Calculated properties

With SCAN+rVV10, we obtain for 4H-SiC in P63mc (-2.4% biaxial strain in the (0001) plane) a strain energy of 24.72 meV atom⁻¹ and an avg. in-plane stress (+ = tension) of -16.71 GPa. Calculations on In5P3Sb2 in I-4m2 with r²SCAN yield a density of 5.163 g/cm3, an average nearest-neighbor distance ⟨dNN⟩ of 2.635 Å, a lattice constant a of 4.360 Å, a lattice constant c of 30.80 Å and a ⟨dNN⟩ (In site, 4-fold coordination) of 2.672 Å. Calculations on Rb2SrCdAs2 in P-4m2 with r²SCAN yield a hole conductivity effective mass (directional harmonic mean) of 0.964 mₑ. Calculations on WAg2Cu in P4/mmm with EAM (force field) yield an atomic volume of 16.2 Å^3/atom. Calculations on SnSSe in I41md with WC yield a theoretical band gap of 0.61 eV. In the lab, SnSSe (alloy, P-3m1) shows a band gap of 1.59 eV (nanostructure, diffuse reflectance). With LDA, we obtain for RuRhGa2 in P4/mmm a DOS within ~0.2 eV of EF of 0.367 states/eV per atom and an average band velocity magnitude at EF of 5.906 10⁵ m/s. With HSE, we obtain for Hf2MoPd in Cmmm a DOS within ~0.4 eV of EF of 0.510 states/eV per atom. With TM, we obtain for NbCu in P63/mmc a theoretical band gap of 0.00 eV. With GGA-PBEsol, we obtain for SrIr2B2N in I4/mmm (at 5 GPa) a lowest ω_opt(Γ) (< 0 if imaginary) of 125.0 cm^-1. With GGA-PBEsol, we obtain for NaInH4 in Cmcm a theoretical minimum direct energy gap of 4.265 eV. Calculations on palladium monogermanide in P213 (on the lattice of NiGe) with GGA-PBEsol (remark: doubtful: the average over energy may be far from the value at the Fermi level itself, and can even change the other way) yield a DOS within ~0.2 eV of EF of 0.252 states/eV per atom. Calculations on Hf2O in P42/mnm with r²SCAN yield a theoretical band gap of 0.00 eV. Calculations on SrMg2O3 in Immm with HSE yield a theoretical minimum direct energy gap of 4.922 eV. Calculations on MgBe2SeS2 in Cc with GGA-PBEsol yield a lowest ω_opt(Γ) (< 0 if imaginary) of 86.86 cm^-1. Calculations on Rb2K2Sr3CaP4 in Fmm2 with GGA-PBEsol yield a transverse acoustic velocity vT in polycrystalline form of 1.834 km/s and a θD^el of 187.4 K. Calculations on Cs2MgH4 in I4/mmm (+1.6% uniaxial strain along [100], other dimensions held) with SevenNet-l3i5+D3(BJ) (machine-learned potential) yield a lowest ω_opt(Γ) (< 0 if imaginary) of -249.8 cm^-1. Calculations on Rb2SeCl4I2 in I4/mmm with r²SCAN yield a ΔEf of -1.18 eV per atom. Calculations on K2PBr5 in I4mm with GGA-PBEsol yield a me* of 0.55 mₑ. With HSE, we obtain for wurtzite beryllium sulfide a theoretical band gap of 4.66 eV. In experiments on BeS (F-43m), the band gap is 5.5 eV. With r²SCAN, we obtain for RbSrCaO6I in R3 an atomic volume of 16.2 Å^3/atom. Calculations on Ba3SiSeS3O in R3m with WC (remark: doubtful: it includes the strain energy of another functional's geometry) yield a ΔEf of -1.91 eV per atom. With GGA-PBEsol, we obtain for Cs3NaS in Pm-3m (on the lattice of Cs3NaSe) a lowest ω_opt(Γ) (< 0 if imaginary) of 26.05 cm^-1. With WC, we obtain for α-aluminum a DOS within ~0.2 eV of EF of 0.380 states/eV per atom, an average band velocity magnitude at EF of 14.90 10⁵ m/s, a free-carrier plasma energy averaged over all directions of 12.42 eV and an orientation-averaged ρλ product of 5.033 10⁻¹⁶ Ω m². Experiment gives it a plasma energy of 14.98 eV and a product of resistivity and mean free path of 7.6 10⁻¹⁶ Ω m² (single crystal, by Fuchs' model, residual resistivity against thickness). With GGA-PBEsol, we obtain for ZnInF6 in R-3 a theoretical band gap of 0.00 eV. With rMS-RPBEl, we obtain for NiAs-type SnCu in P63/mmc (+3% shear strain between [0001] and [11-20]) a DOS within ~0.2 eV of EF of 0.329 states/eV per atom, an average band velocity magnitude at EF of 11.56 10⁵ m/s, a strain energy of 2.658 meV atom⁻¹ and a shear stress of 1.568 GPa. Calculations on Mo2Ag2Cu in I4mm (+2.4% uniaxial strain along [001], other dimensions held) with revTPSS yield a DOS within ~0.2 eV of EF of 0.724 states/eV per atom. With GGA-PBEsol, we obtain for Ta3MoW4 in Cmmm a ΔEf of -0.10 eV per atom. With r²SCAN, we obtain for NaH in R3m an atomic volume of 13.9 Å^3/atom. As measured, NaH (Fm-3m) has a volume of 14.53 Å³/atom (diffraction). With HSE, we obtain for CsAgBr2 in R-3m a theoretical band gap of 3.55 eV. Calculations on LaYMo2N6 in Pm (+2.4% uniaxial strain along [001], other dimensions held) with r²SCAN (remark: without LO-TO splitting) yield a highest-frequency Γ mode without LO–TO splitting of 936 cm^-1. With HSE, we obtain for Ti4RhPd in P4/mmm an incompressibility of 165 GPa. Calculations on silicon in C2/m (+3% biaxial strain in the (001) plane) with SCC-DFTB (tight binding) yield a strain energy of 19.10 meV atom⁻¹ and an avg. in-plane stress (+ = tension) of 4.674 GPa.